crystal  space group  system  method  remark  result  experiment
CdHg4La  P4/mmm  -  r2SCAN  -  density of states within about 0.2 eV of the Fermi level 0.592 states/eV per atom  -
CdPd  Pnma  -  r2SCAN  -  density of states within about 0.2 eV of the Fermi level 0.385 states/eV per atom  -
ordered Ge0.2Si0.8C  Cm  -  r2SCAN  -  density of states within about 0.2 eV of the Fermi level 0.115 states/eV per atom  -
WC-type NbN  P-6m2  -3% uniaxial strain along [11-20], other dimensions held  r2SCAN  -  density of states within about 0.2 eV of the Fermi level 0.079 states/eV per atom; energy relative to the unstrained cell 19.70 meV/atom; uniaxial stress, positive in tension -20.22 GPa  -
L12 TiPd3  Pm-3m  +3% uniaxial strain along [111]  AM05  doubtful: the average over energy may be far from the value at the Fermi level itself, and can even change the other way  density of states within about 0.2 eV of the Fermi level 0.608 states/eV per atom; mean Fermi velocity 2.019 10⁵ m/s  -
MoW2  Cmmm  -  GAM  -  density of states within about 0.2 eV of the Fermi level 0.462 states/eV per atom  -
tetragonal BFe2  I4/mcm  -  v2-sregTM  -  density of states within about 0.2 eV of the Fermi level 0.594 states/eV per atom; spin polarisation near the Fermi level -18.48 %; largest spin moment on one atom 2.155 μB  ordered moment = 1.9 μB (tetragonal CuAl2-type, for Fe)
IrMo5NbPt  Pmm2  -  HSE06  -  density of states within about 0.2 eV of the Fermi level 0.815 states/eV per atom  -
AlAu  P2_13  on the lattice of PdAl  rSCAN  -  density of states within about 0.2 eV of the Fermi level 0.174 states/eV per atom  -
Au2Bi2O2SSe  P4mm  on the lattice of Ag2Bi2O2SSe  rev-vdW-DF2  -  density of states within about 0.2 eV of the Fermi level 0.083 states/eV per atom  -
W2VSi2Ge  Cmmm  -  r2SCAN+D3(BJ)  -  density of states within about 0.2 eV of the Fermi level 0.622 states/eV per atom  -
C4SiTaZr2  P3m1  at 4.5 GPa  PBEsol  -  density of states within about 0.2 eV of the Fermi level 0.441 states/eV per atom  -
GaRuY  P-62m  on the lattice of ScRuGa  MS0  -  density of states within about 0.2 eV of the Fermi level 0.613 states/eV per atom  -
Al2CHf4N  P-3m1  -  r2SCAN  -  density of states within about 0.2 eV of the Fermi level 0.348 states/eV per atom  -
MgCuAs  P63/mmc  -  r2SCAN  -  density of states within about 0.2 eV of the Fermi level 0.048 states/eV per atom  -
InY2Zn  P4/mmm  -  MS0  -  density of states within about 0.2 eV of the Fermi level 0.663 states/eV per atom; mean Fermi velocity 3.651 10⁵ m/s  -
Ni5AlAs  P4/mmm  -  PBEsol  -  density of states within about 0.2 eV of the Fermi level 0.197 states/eV per atom; shear modulus (Hill average) 89.14 GPa; Young's modulus (Hill average) 231.7 GPa; elastic constant C11 280.1 GPa; elastic constant C12 139.2 GPa; elastic constant C13 155.8 GPa  -
In2Pd  I4/mcm  -  LDA  doubtful  density of states within about 0.2 eV of the Fermi level 0.373 states/eV per atom  -
HfPb2  P4/nmm  -  OFR2  -  density of states within about 0.2 eV of the Fermi level 0.690 states/eV per atom  -
CaZr2Ag2  I4/mmm  on the lattice of CaZr2Pt2  MS1  -  density of states within about 0.2 eV of the Fermi level 1.293 states/eV per atom  -
L12 NiPt3  Pm-3m  -  r2SCAN  -  density of states within about 0.2 eV of the Fermi level 1.327 states/eV per atom; mean Fermi velocity 3.227 10⁵ m/s; largest spin moment on one atom 1.032 μB  -
white tin (Sn)  -  -1.5% uniaxial strain along [110]  r2SCAN  -  density of states within about 0.2 eV of the Fermi level 0.439 states/eV per atom; mean Fermi velocity 13.23 10⁵ m/s; Drude plasma energy (mean over directions) 8.951 eV; resistivity times mean free path, ρλ (mean over directions) 8.820 10⁻¹⁶ Ω m²; energy relative to the unstrained cell 1.373 meV/atom; uniaxial stress, positive in tension -1.187 GPa  -
TiAl6  C2/m  -  r2SCAN  -  density of states within about 0.2 eV of the Fermi level 0.617 states/eV per atom  -
ScY4  I4/m  -  r2SCAN+SOC  -  density of states within about 0.2 eV of the Fermi level 1.713 states/eV per atom  -